DFT results

MS0 predicts that Ba2VInAl2S8 (space group P-42m) (at the lattice parameters of Sr2VInAl2S8) has a total magnetic moment per atom of 0.1 μB per atom. PBEsol predicts that Zr8OsRu (space group P-1) (ε_[001] = -0.8%, uniaxial) has an average DOS within approximately ±0.2 eV of the Fermi level of 1.053 states/eV per atom, an energy difference ΔE with respect to the unstrained lattice of 0.667 meV atom⁻¹ and a uniaxial stress (tension positive) of -1.431 GPa. PET-OMat-S (machine-learned potential) predicts that YZr4Mn5 (space group P4/mmm) has a c44 of 29.12 GPa, a Hill-averaged Poisson ratio of 0.357, a longitudinal sound velocity vl (polycrystalline) of 4.860 km/s, a speed of sound (shear waves, polycrystal) of 2.291 km/s and a θD^el of 298.9 K. LDA gives XeF2 (space group I4/mmm) (pressure: 8 GPa) a calculated direct gap Eg,dir of 1.570 eV. MACE-MPA-0 (machine-learned potential) gives YBiO4 (space group I41/amd) a lowest zone-center optical phonon frequency (negative if imaginary) of 10.40 cm-1. PBEsol gives Li2PtF6 (space group Fm-3m) a lowest zone-center optical phonon frequency (negative if imaginary) of -213.7 cm-1, a relative permittivity εr (electronic contribution, averaged over directions) of 2.456, a static refractive index n(0) averaged over directions of 1.567 and a birefringence Δn (ne − no) of 0.000. In the lab, Li2PtF6 (P42/mnm) shows a refractive index of 1.61 (single crystal, middle principal value). PBEsol gives Cs4CdZnSn2 (space group C2/m) a G_VRH of 4.95 GPa, a VRH Young's modulus of 13.09 GPa, a Hill-averaged Poisson ratio of 0.323, a longitudinal sound velocity vl (polycrystalline) of 2.032 km/s and a speed of sound (shear waves, polycrystal) of 1.039 km/s. r2SCAN+rVV10 gives Fe3In (space group Pm-3n) a total magnetic moment per atom of 2.0 μB per atom. MN15-L gives Ba2SrS3 (space group P-3m1) a calculated direct gap Eg,dir of 2.689 eV. LDA predicts that Pb2SeS (space group P4/mmm) (biaxial ε∥ = +0.75%, (001) plane) has a calculated direct gap Eg,dir of 0.245 eV. When unstrained PbS0.5Se0.5 (alloy, Fm-3m) is measured, the band gap is 0.33 eV (300 K). PBEsol gives CdO (space group Fm-3m) an average DOS within approximately ±0.2 eV of the Fermi level of 0.249 states/eV per atom and a Fermi velocity averaged over the Fermi surface of 2.298 10⁵ m/s. DSH predicts that HMnOI (space group Pmc21) (biaxial ε∥ = -3%, (010) plane) has a total magnetic moment per atom of 0.0 μB per atom. HSE06+D3 predicts that CSe2 (space group Pa-3) has a calculated density of 2.726 g/cm³, an average nearest-neighbour interatomic distance of 1.687 Å, an a-axis length of 7.453 Å and a minimum nearest-neighbour distance for C of 1.687 Å. N12 gives Ta5Ga6 (space group Cmmm) (at 20 GPa) an average DOS within approximately ±0.4 eV of the Fermi level of 0.409 states/eV per atom. LDA gives Cd2ZnS2Se (space group Imm2) a me* of 0.09 m₀. OFR2 predicts that TaAl2 (space group Fddd) has an average DOS within approximately ±0.2 eV of the Fermi level of 0.961 states/eV per atom. r2SCAN+rVV10 predicts that ZrTiWTe6 (space group P312) has an a-axis length of 6.509 Å, a cell parameter along the c axis of 6.806 Å, a calculated density of 7.239 g/cm³ and an average nearest-neighbour interatomic distance of 2.779 Å. r2SCAN predicts that Cd3Dy (space group I4/mmm) has an average DOS within approximately ±0.4 eV of the Fermi level of 1.248 states/eV per atom. r2SCAN gives Zn7S5Se2 (space group C2/m) (remark: doubtful: it includes the strain energy of another functional's geometry) a formation enthalpy of -0.6 eV/atom. rVV10 gives C4H2N10O7 (space group Pc) an a-axis length of 7.814 Å, a b-axis lattice constant of 8.203 Å, a cell parameter along the c axis of 8.749 Å, a calculated density of 2.027 g/cm³, an average nearest-neighbour interatomic distance of 1.247 Å and a lattice angle β of the conventional cell of 118.1 °. When it is measured, a = 7.8 Å (single crystal, 173 K, single-crystal XRD, on the paper's own axes). PBEsol gives HgZn3SSe3 (space group Cm) (+2.4% biaxial strain in the (001) plane) a me* of 0.06 m₀. HSE06 predicts that Zr2CrMnCo2 (space group Cmcm) (+3% biaxial strain in the (100) plane) (remark: doubtful: it relaxed to a cell whose proportions differ from the given one's by over 8%) has an average DOS within approximately ±0.4 eV of the Fermi level of 0.570 states/eV per atom, a spin polarization near the Fermi level of -13.29 %, a maximum spin magnetic moment on a single atom of 4.022 Bohr magnetons, an energy difference ΔE with respect to the unstrained lattice of 11.76 meV atom⁻¹ and a ⟨σ∥⟩ (tension positive) of 4.209 GPa. PBEsol gives MnCoIn (space group I4mm) a volume per atom of 14 Å^3/atom. r2SCAN predicts that Al5As4Sb (space group Imm2) has a formation enthalpy of -0.5 eV/atom.